Calculated properties

Compound & Space group & Case & Theory & Remark & Result & observed \\
\hline
ordered Mg$_{0.75}$Hg$_{0.25}$Te & P$\bar{4}$3m & - & WC & - & longitudinal sound velocity v$_{l}$ (polycrystalline) 3.354 km/s; transverse sound velocity v$_{t}$ of the polycrystalline aggregate 1.538 km/s; Debye temperature from elastic constants 159.0 K & - \\
YScPd$_{2}$ & Fm$\bar{3}$m & neutral Y-on-Sc antisite defect (Y$_\text{Sc}$), 32-atom host supercell, chemical potentials taken from the elemental phases & PET-OMat-S (machine-learned potential) & - & formation enthalpy -0.03 eV & - \\
UCoGe & Pnma & - & rVV10 & - & electronic density of states near the Fermi level (within about 0.4 eV) 1.532 states/eV per atom; spin polarisation of the electronic states near the Fermi level 44.61 %; highest spin moment of any atom 1.093 μB & - \\
Ta2W3Mo2 & R-3m & (0001) surface, 12.9 Å film & DFT (LDA) & doubtful: it includes the strain energy of another functional's geometry & E$_{surf}$ 4.37 J/m² & - \\
AuHS & Aem2 & sheet, 1 layer & rVV10 & - & formation enthalpy -0.09 eV atom⁻¹ & - \\
LaPtI & P$\bar{3}$m1 & 2D form, 1 monolayer & mBEEF & - & calculated VBM–CBM gap 1.40 eV & - \\
Gd2ZrO5 & Cmcm & (001) surface, 5.4 Å film & HSEsol & - & calculated VBM–CBM gap 3.60 eV & - \\
TiMo3S6Se2 & Pm & - & rVV10 & - & electronic density of states near the Fermi level (within about 0.4 eV) 0.363 states/eV per atom & - \\
MgSc5N6 & C2/m & - & DFT-r2SCAN & - & electronic density of states near the Fermi level (within about 0.4 eV) 0.346 states/eV per atom & - \\
ordered MoS$_{0.5}$Se$_{0.5}$Te & Cm & - & DFT-r2SCAN & - & orientationally averaged effective hole mass (harmonic average) 1.352 m_e & - \\
K$_{2}$ScTlI$_{6}$ & R3 & substitutional Te impurity at the I site (Te$_\text{I}$) (site 2 of 2), 1 of 24 replaced & r2SCAN+D3(BJ)-ATM & doubtful: it includes the strain energy of another functional's geometry & substitutional energy 2.22 eV & - \\
Sn3PtS7Te & R3m & Nb substituting for Pt, 1 in 4 & r2SCAN+rVV10 & - & substitutional energy -1.62 eV & - \\
Ti$_{2}$SbTe$_{2}$ & R$\bar{3}$m & neutral native Te interstitial (Te$_\text{i}$), simulation box of 35 atoms & rVV10 & - & electronic density of states near the Fermi level (within about 0.4 eV) 0.808 states/eV per atom & - \\
CdPtSi & Pnma & - & DFT-PBEsol & - & electronic density of states near the Fermi level (within about 0.4 eV) 0.306 states/eV per atom & - \\
Ta$_{3}$Au$_{2}$ & I4/mmm & neutral Au vacancy defect (Vac$_\text{Au}$), tantalum-rich, 25 atoms/cell & DFT (LDA) & doubtful: it includes the strain energy of another functional's geometry & formation enthalpy 1.87 eV & - \\
Bi$_{2}$InFeO$_{6}$ & R3 & neutral O vacancy defect (Vac$_\text{O}$) (4-fold site), simulation box of 30 atoms & DFT-r2SCAN & - & net spin magnetic moment per cell 15 μB; highest spin moment of any atom 4.083 μB & - \\
CdSe(100) surface & Pmmn & 8.6 Å thick layer & HISS & - & E$_{vac}$ − E$_{VBM}$ 6.66 eV & CdSe (P63mc): ionisation energy 6.62 eV (photoemission) \\
Nb3Mo & Fm-3m & V substituting for Mo, 1 in 8 & SevenNet-0 (machine-learned potential) & - & substitutional energy 0.73 eV & - \\
alpha-cristobalite SiO2 & P41212 & Se substituting for Si, 1 in 8 & SCAN0 & - & calculated largest spacing between adjacent energy levels near the Fermi level 6.349 eV; calculated HOMO-LUMO energy gap ΔE$_{HL}$ 6.349 eV & undoped SiO2 (phase not stated): band gap 9.0 eV (indirect) \\
Sc$_{4}$AgCu & P4/mmm & - & DFT-r2SCAN & - & lattice constant a 3.320 Å; c 11.25 Å; mass density 4.706 g/cc; mean nearest-neighbour (NN) spacing 2.886 Å; minimum atomic pair distance r$_{min}$ 2.822 Å & - \\
NbTeBr$_{3}$ & P2/c & neutral Br vacancy defect (Vac$_\text{Br}$) (site 1 of 3), 40-atom host supercell, chemical potentials taken from the elemental phases & r2SCAN+D3(BJ) & - & formation enthalpy 2.73 eV & - \\
Sc2Pd4ZnIn & R-3m & Ta substituting for Sc, 1 in 8 & DFT-HSE06 & - & electronic density of states near the Fermi level (within about 0.4 eV) 0.422 states/eV per atom & - \\
ordered ZnSi$_{0.5}$Ge$_{0.5}$P$_{1.5}$Sb$_{0.5}$ & P1 & - & DFT-PBEsol & doubtful & average ε$_{∞}$ 13.81; long-wavelength index of refraction (isotropic average) 3.717 & - \\
Nb$_{6}$WZn & I4/mmm & substitutional Ga impurity at the Zn site (Ga$_\text{Zn}$), 1 of 4 replaced & DFT-r2SCAN & - & electronic density of states near the Fermi level (within about 0.4 eV) 0.949 states/eV per atom & - \\
Heusler MnCo$_{2}$Sn & - & substitutional Zn impurity at the Mn site (Zn$_\text{Mn}$), 1 of 8 replaced & DFT-r2SCAN & - & lattice constant a 5.961 Å; mean dopant–neighbour distance over the 8 closest atoms 2.573 Å; change in average atomic volume 0.523 % & - \\
IrAl3 & Pnma & (110) surface, 7.8 Å film & DFT-PBEsol & - & electronic density of states near the Fermi level (within about 0.2 eV) 0.356 states/eV per atom & - \\
ordered In$_{0.8}$Al$_{0.2}$P$_{0.4}$As$_{0.6}$ & P1 & neutral Al-on-As antisite defect (Al$_\text{As}$) (next to 2 Al and 2 In), simulation box of 30 atoms & DFT-PBEsol & - & calculated HOMO-LUMO energy gap ΔE$_{HL}$ 0.000 eV & - \\
WRuGe$_{2}$ & Fm$\bar{3}$m & neutral W-on-Ru antisite defect (W$_\text{Ru}$), simulation box of 32 atoms & DFT-PBEsol & - & electronic density of states near the Fermi level (within about 0.4 eV) 0.887 states/eV per atom & - \\
Tm & - & thin (001)-oriented layer, roughly 8 Å in thickness, outermost Tm sites occupied by La & LDA (VWN) & - & highest spin moment of any atom 1.293 μB & - \\
CuSO4 & P-42c & N substituting for O, 1 in 16 & MACE-MPA-0 (machine-learned potential) & doubtful: the cells may differ in a second way, such as a distortion that only some of them made, so their differences needn't come from the stated change & substitutional energy 3.87 eV & - \\
Pd$_{8}$AgZn$_{2}$(100) surface & C2/m & 6.5 Å thick layer & DFT (LDA) & doubtful: it includes the strain energy of another functional's geometry & E$_{surf}$ 2.21 J/m² & - \\
Cd5SSe4 & I-4 & (100) surface, 4.8 Å film & PET-OMAD-S (machine-learned potential) & - & E$_{surf}$ 0.53 J/m² & - \\